DFT results

We ran PET-OMAD-S (machine-learned potential) on Ga7P2As4Sb (R3m, rhombohedral) (remark: without LO-TO splitting) and found that its highest zone-center phonon is 352 cm-1.
We ran r2SCAN on Ga5InN6 (gallium indium nitride) (P3m1, trigonal) (remark: without LO-TO splitting) and found that its highest zone-center phonon is 741 cm-1.
We ran PET-OMat-S (machine-learned potential) on Tl3TaTe4 (thallium tantalum telluride) (I-43m, cubic) (remark: without LO-TO splitting) and found that its highest zone-center phonon is 210 cm-1.
We ran HSE06 on CoNiZnSi (F-43m) (remark: doubtful; without LO-TO splitting) and found that its highest zone-center phonon is 280 cm-1.
We ran PBEsol on ScInCdSe3 (scandium indium cadmium selenide) (Cmcm, orthorhombic) (remark: without LO-TO splitting) and found that its highest zone-center phonon is 244 cm-1.
We ran PET-MAD-S 1.6 (machine-learned potential) on K2SCl6 (C2/m, monoclinic) (remark: without LO-TO splitting) and found that its highest zone-center phonon is 369 cm-1.
When L12 MnPd3 (Pm-3m) is calculated with HSE06 (remark: without LO-TO splitting), the highest zone-center phonon is 215 cm-1.
We ran PBEsol on B6P2AsSb3 (P3m1, trigonal) (-2.4% biaxial strain in the (10-10) plane) (remark: without LO-TO splitting) and found that its highest zone-center phonon is 790 cm-1.
We ran PBEsol on B19 MoRh (Pmma) (+1.5% shear strain between [100] and [001]) (remark: without LO-TO splitting) and found that its highest zone-center phonon is 225 cm-1.
We ran LDA on Heusler TiFe2Sn (remark: without LO-TO splitting) and found that its highest zone-center phonon is 277 cm-1.
We ran MACE-MPA-0 (machine-learned potential) on Cd2Zn3Te5 (I-4m2) (+2.4% shear strain between [100] and [001]) (remark: without LO-TO splitting) and found that its highest zone-center phonon is 178 cm-1.
When Cd2HgS2Te (Imm2, orthorhombic) (+3% biaxial strain in the (010) plane, other dimensions held) is calculated with LDA (remark: without LO-TO splitting), the highest zone-center phonon is 262 cm-1.
Experiment gives unstrained TiO2 (anatase, I41/amd) a highest zone-centre phonon of 639 cm⁻¹ (powder, Raman). We ran PET-OMAD-S (machine-learned potential) on anatase (titanium dioxide) (+1.6% uniaxial strain along [001]) (remark: without LO-TO splitting) and found that its highest zone-center phonon is 620 cm-1.
We ran rVV10 on SnTaS3Se (P3m1, trigonal) (remark: without LO-TO splitting) and found that its highest zone-center phonon is 333 cm-1.
We ran PBEsol on TaZr2Mo5 intermetallic (I4/mmm, tetragonal) (remark: without LO-TO splitting) and found that its highest zone-center phonon is 241 cm-1.
We ran r2SCAN on In4GeS3 (I4/mmm, tetragonal) (+2% uniaxial strain along [100], other dimensions held) (remark: without LO-TO splitting) and found that its highest zone-center phonon is 210 cm-1.
We ran PET-MAD-S 1.6 (machine-learned potential) on molybdenum trisulfide (Imma, orthorhombic) (remark: without LO-TO splitting) and found that its highest zone-center phonon is 466 cm-1.
When zinc metasilicate ilmenite is calculated with r2SCAN (remark: without LO-TO splitting), the highest zone-center phonon is 794 cm-1.
We ran PBEsol on Lu5In (P4/mmm) (remark: without LO-TO splitting) and found that its highest zone-center phonon is 130 cm-1.
We ran PBEsol on Cd4SnSe5 (Imm2) (remark: without LO-TO splitting) and found that its highest zone-center phonon is 189 cm-1.
We ran MACE-MPA-0 (machine-learned potential) on RuSi2 (ruthenium silicide) (Fm-3m, cubic) (remark: without LO-TO splitting) and found that its highest zone-center phonon is 265 cm-1.
We ran LDA on Ga3BN2P2 (P-4m2, tetragonal) (remark: without LO-TO splitting) and found that its highest zone-center phonon is 718 cm-1.
We ran PBEsol on FeCo2NiN (P4/mmm) (remark: without LO-TO splitting) and found that its highest zone-center phonon is 679 cm-1.
When Nb2Zn intermetallic (I4/mmm, tetragonal) is calculated with PBEsol (remark: without LO-TO splitting), the highest zone-center phonon is 209 cm-1.
We ran HSE06 on V2MoCr (F-43m) (-1.5% biaxial strain in the (001) plane) (remark: without LO-TO splitting) and found that its highest zone-center phonon is 340 cm-1.
We ran BEEF-vdW on Ba2ZrPdO6 (Fm-3m) (remark: without LO-TO splitting) and found that its highest zone-center phonon is 703 cm-1.
We ran GFN1-xTB (tight binding) on Ag2PbBr4 (silver lead bromide) (C2/m, monoclinic) (-0.75% biaxial strain in the (010) plane) (remark: doubtful: it relaxed to a cell whose proportions differ from the given one's by over 8%; without LO-TO splitting) and found that its highest zone-center phonon is 177 cm-1.
When Ba2Y2O5 (barium yttrium oxide) (C2/m, monoclinic) is calculated with MACE-MPA-0 (machine-learned potential) (remark: without LO-TO splitting), the highest zone-center phonon is 483 cm-1.
We ran PET-MAD-S 1.6 (machine-learned potential) on BaAgF6 (barium silver fluoride) (R-3m, rhombohedral) (remark: without LO-TO splitting) and found that its highest zone-center phonon is 528 cm-1.
We ran r2SCAN on CuAgZnGeS4 (I-4, tetragonal) (+1.12% shear strain between [110] and [001]) (remark: without LO-TO splitting) and found that its highest zone-center phonon is 366 cm-1.
When fluorite-type nickel disilicide (-0.75% biaxial strain in the (110) plane) is calculated with HISS (remark: without LO-TO splitting), the highest zone-center phonon is 359 cm-1.
When Mg3Y6Al2In intermetallic (Immm, orthorhombic) (+4.5% shear strain between [010] and [001]) is calculated with r2SCAN (remark: without LO-TO splitting), the highest zone-center phonon is 255 cm-1.